Computed values

We ran PBE on ReFeAs (P-62m) and found that its net magnetic moment μ is 0.09 μB per atom.

When InGa$_3$Al$_2$As$_6$ (P3m1) ((11-20) plane strained biaxially by +0.5%) is calculated with LDA (remark: doubtful: the gap is so narrow that the bands may be crossed or inverted), the calculated lowest direct bandgap is 0.107 eV.

We ran r2SCAN on Pb3WS6 (Fm-3m) (on the lattice of Ba3WS6) and found that its average nearest-neighbor distance is 2.705 Å and its average first-shell bond length around the Pb site is 3.553 Å.

We ran LDA on Cr$_2$Cl$_5$ (C2/c) and found that its maximum site-projected spin moment is 3.914 μB.

We ran PBEsol on PdPt$_2$Co$_3$O$_6$ (C2/m) ((001) plane strained biaxially by -1.2%) and found that its unit-cell edge length a is 4.807 Å, its lattice parameter b is 8.327 Å, its c lattice constant is 6.151 Å, its ρ is 10.75 g/cm³, its average nearest-neighbor distance is 1.904 Å and its minimum distance from Pt to its nearest neighbors is 1.986 Å.

We ran LDA on double perovskite strontium copper tungstate and found that its ρ is 7.221 g/cm³, its average nearest-neighbor distance is 2.049 Å, its unit-cell edge length a is 5.308 Å, its c lattice constant is 8.465 Å and its average of the 6 shortest interatomic distances from the Cu site is 2.055 Å. As measured, it has a = 5.429, c = 8.417 Å (powder XRD).

We ran PBE on a sheet of titanium(IV) telluride (TiTe$_2$) and found that its unit-cell edge length a is 3.750 Å, its average nearest-neighbor distance is 2.781 Å and its thickness t measured between outermost atomic centres is 3.490 Å.

When NiCo$_2$TiAl$_2$ (P-4m2) is calculated with PBEsol, the ρ is 5.375 g/cm³, the average nearest-neighbor distance is 2.332 Å, the unit-cell edge length a is 3.780 Å, the c lattice constant is 12.04 Å and the average of the 10 shortest interatomic distances from the Ti site is 2.587 Å.

We ran LDA on Al$_3$CoN (R3m) and found that its average DOS within approximately ±0.2 eV of the Fermi level is 0.738 states/eV per atom and its maximum site-projected spin moment is 0.002 μB.

When Hf4TiCN4 (R3m) is calculated with PW91 (remark: doubtful: it includes the strain energy of another functional's geometry), the formation enthalpy is -1.78 eV atom⁻¹.

When GeSiO$_4$ (F-43m) is calculated with PBE, the calculated VBM–CBM gap is 4.14 eV.

When Hf$_2$NbNiSi$_4$ (Pm) is calculated with PET-OMat-S (machine-learned potential), the formation enthalpy is -0.50 eV atom⁻¹.

When zirconium disulphide (ZrS$_2$) (P2$_1$/c) is calculated with PBEsol, the ρ is 4.327 g/cm³, the average nearest-neighbor distance is 2.520 Å, the unit-cell edge length a is 6.045 Å, the lattice parameter b is 6.342 Å, the c lattice constant is 6.303 Å and the conventional unit-cell parameter β is 99.31 °. Experiment gives ZrS2 (phase not stated) a density of 3.87 g/cm³ (hexagonal).

We ran PBEsol on stannite-type copper zinc tin selenide ((001) plane strained biaxially by -0.8%) and found that its E$_{strain}$ is 0.703 meV atom⁻¹ and its mean in-plane stress σ$_∥$ (positive = tensile) is -0.579 GPa.

We ran rSCAN on L12 PdCu$_3$ (Pm-3m) and found that its average DOS within approximately ±0.2 eV of the Fermi level is 0.353 states/eV per atom and its average band velocity magnitude at E$_F$ is 7.368 10⁵ m/s.

When a sheet of Bi3SbSe6 (+2% uniaxial strain in its plane, at right angles to a shortest lattice vector) is calculated with MACE-MPA-0+D3(BJ) (machine-learned potential), the E$_{strain}$ is 1.659 meV atom⁻¹ and the uniaxial membrane stress (negative in compression) is 0.910 N/m.

When CuGaO2 (Cmc21) (at 2.5 GPa) is calculated with PBEsol, the first-shell O bond distance (max.) is 2.078 Å and the dilatation ΔV/V is -1.851 %.

When L10 PtMn is calculated with PBE (remark: not the ground state), the average DOS within approximately ±0.2 eV of the Fermi level is 0.390 states/eV per atom, the average band velocity magnitude at E$_F$ is 6.021 10⁵ m/s, the degree of spin polarisation around E$_F$ is -17.45 % and the maximum site-projected spin moment is 3.873 μB. In the lab, PtMn (P4/mmm) shows an ordered moment of 4.3 μB (powder, for Mn, 295 K, neutron diffraction).

We ran PBEsol on AgZn$_2$GaO$_4$ (P2/m) (at 4 gigapascals) and found that its mean atomic volume is 11.0 A^3/atom.

When Pb$_2$CuZnO$_4$ (P4/mmm) is calculated with MACE-MPA-0 (machine-learned potential), the mean atomic volume is 16.3 A^3/atom.

When La$_2$Rh$_2$In (P4/mbm) (same cell size and shape as La$_2$Rh$_2$Cd) is calculated with rSCAN, the average DOS within approximately ±0.2 eV of the Fermi level is 0.520 states/eV per atom.

When Sr$_2$RuO$_2$S$_2$ (Imm2) is calculated with r2SCAN, the unit-cell edge length a is 3.849 Å, the lattice parameter b is 4.590 Å, the c lattice constant is 14.50 Å, the ρ is 4.829 g/cm³, the average nearest-neighbor distance is 2.310 Å and the minimum distance from S to its nearest neighbors is 2.362 Å.

When Sn5STe4 (I4/mmm) is calculated with PBE, the formation enthalpy is -0.28 eV atom⁻¹.

We ran PBE+U on zinc-blende ZnSe (F-43m) and found that its mean atomic volume is 23.2 A^3/atom. In experiments on it, the volume is 22.55 Å³/atom (diffraction).

We ran PET-MAD-S 1.6 (machine-learned potential) on AuNiPdSn (P3m1) ((11-20) plane strained biaxially by -1.2%) and found that its E$_{strain}$ is 2.009 meV atom⁻¹ and its mean in-plane stress σ$_∥$ (positive = tensile) is -1.563 GPa.

We ran PBEsol on HfZrNi$_2$Al$_2$ (P-62m) and found that its formation enthalpy is -0.66 eV atom⁻¹.

We ran LDA+U on CdCl2-type nickel dichloride and found that its net magnetic moment μ is 0.67 μB per atom.

We ran SevenNet-0 (machine-learned potential) on La$_2$AlNiO$_6$ (P4/mmm) ((001) plane strained biaxially by -1%) and found that its mean atomic volume is 11.3 A^3/atom.

When S (P3221) is calculated with GW (G0W0@PBE), the calculated lowest direct bandgap is 3.350 eV.

When In$_2$GeHfO$_7$ (Cm) is calculated with PBE, the formation enthalpy is -2.07 eV atom⁻¹.

We ran PBEsol on orthorhombic MgGeN2 (Pna21) (+1.5% uniaxial strain along [001]) and found that its calculated lowest direct bandgap is 2.749 eV. When MgGeN2 (Pna21) is measured, the band gap is 4.28 eV (film, optical transmittance).

When Ta3NbO10 (Pmm2) (+1% biaxial strain in the (001) plane) is calculated with PBEsol, the directionally averaged hole effective mass (harmonic mean) is 1.746 m₀.